DFT results

| Crystal | Space group | Case | Theory | Remark | Result | experimental value |
|---|---|---|---|---|---|---|
| ordered Cd₀.₅Zn₀.₅Se | P3m1 | - | PBE+D3 | - | calculated bandgap energy 0.68 eV | Cd0.5Zn0.5Se (alloy, F-43m): band gap 2.1 eV (experimental value quoted from Adachi's 2009 compilation) |
| HfS₂Se₆Sn₃ | P3m1 | - | PBE+D3(BJ) | - | directional harmonic mean hole mass ⟨1/mh*⟩⁻¹ 0.536 m_0 | - |
| NbO₅Ta | Pmc2₁ | - | r2SCAN | - | volume 17.2 Å³ per atom | - |
| Cd₂Mg₃S₃Se₃Zn | Cm | under uniaxial strain of +3% in the [010] direction, other dimensions fixed | HSE06@PBE | - | calculated bandgap energy 2.47 eV | - |
| GaInTe₄Zn | C2 | biaxial ε∥ = -1.5%, (001) plane | PBEsol | - | volume 30.4 Å³ per atom | - |
| Ba₂O₆SnTi | P4mm | - | PBEsol | - | volume 13.5 Å³ per atom | - |
| α-GeS | - | - | GLLB-SC | - | directional harmonic mean hole mass ⟨1/mh*⟩⁻¹ 0.648 m_0 | hole mass 1.59 m_e (orthorhombic layered, along b, 77 K, ARPES) |
| ordered Sn₀.₅Si₀.₅O₂ | C2 | - | PBE | doubtful | directional harmonic mean hole mass ⟨1/mh*⟩⁻¹ 6.589 m_0 | - |
| AuPt | P4/mmm | +1% biaxial strain in (110), no Poisson relaxation | PBEsol | - | near-Fermi-level density of states (DOS, window half-width ≈ 0.2 eV) 0.834 states/eV per atom; average band velocity magnitude at EF 4.815 10⁵ m/s; strain energy per atom 4.508 meV per atom; mean in-plane normal stress in the tension-positive convention 4.396 GPa | - |
| AlAsGaN | P3m1 | biaxial ε∥ = -1%, (0001) plane | PBEsol | - | frequency of the lowest Γ-point optical mode (negative values denote imaginary frequencies) 83.45 cm^-1 | - |
| In3GaTe2Se2 | P3m1 | +2% uniaxial strain along [1-100] | HSE06@PBE | - | calculated bandgap energy 0.66 eV | - |
| CdCrMnO4 | C2/c | - | PET-OMat-S (machine-learned potential) | without LO-TO splitting | highest phonon wavenumber at q = 0 (without LO–TO splitting) 639 cm^-1 | - |
| BaF₁₁LiMn₂ | I4/mcm | - | PBE+U | - | max. atomic spin moment ms 2.950 Bohr magnetons | - |
| Si₂TiV | R3̄m | - | LAK | - | calculated bandgap energy 0.00 eV | - |
| moissanite-6H (CSi) | - | initialized in the P63mc phase | PET-OMAD-S (machine-learned potential) | - | bulk modulus B0 213 GPa | bulk modulus 226 GPa (6H polytype, single crystal, 300 K, single-crystal XRD in diamond anvil cell) |
| LiOTeY | P3m1 | - | LDA (VWN) | - | calculated smallest direct gap 0.431 eV | - |